Calculations on AlAc2LuO6 (R-3) with HSE yield a calculated band gap of 6.03 eV.

Calculations on Zr4CuAl7 (P2/m) with r²SCAN yield a calculated band gap of 0.00 eV.

Calculations on LaCuTe2 (Pnma) with r²SCAN+rVV10 yield a calculated band gap of 0.45 eV.

With r²SCAN, we obtain for ordered Hg0.5Cd0.25Zn0.25S (I-42m) a calculated band gap of 0.76 eV.

With HSE, we obtain for BaHfSi3O9 (P321) a calculated band gap of 6.38 eV.

With HSE, we obtain for NbLi2CsS4 (Ama2) a calculated band gap of 3.39 eV.

Calculations on strontium nickel tungstate (I4/m) with HSE yield a calculated band gap of 4.31 eV. Experiment gives it a band gap of 3.17 eV (powder, diffuse reflectance).

Calculations on Ag6Ba12Na (Im-3) with r²SCAN yield a calculated band gap of 0.00 eV.

With G0W0 with spin-orbit coupling, we obtain for Bi4GeSe7 (P-3m1) a calculated band gap of 0.40 eV.

Calculations on Y2Ru3Ge5 (P4/mnc) with r²SCAN yield a calculated band gap of 0.00 eV.

With HSE, we obtain for CrFeSr2O8 (P-1) a calculated band gap of 3.37 eV.

With r²SCAN, we obtain for B11 TiAg (P4/nmm) a calculated band gap of 0.00 eV.

With HSE, we obtain for Ta2MgYN5 (Cmcm) a calculated band gap of 0.97 eV.

Calculations on Ga5V2 (P4/mbm) with HSE yield a calculated band gap of 0.00 eV. Experimentally, it has a band gap of 0 eV (Mn2Hg5 type, a metal, no gap).

With HSE, we obtain for ordered HgTe0.2S0.8 (I-4) a calculated band gap of 0.26 eV.

With DD-RSH-CAM with spin-orbit coupling, we obtain for aluminum tantalate (C2/m) a calculated band gap of 7.47 eV.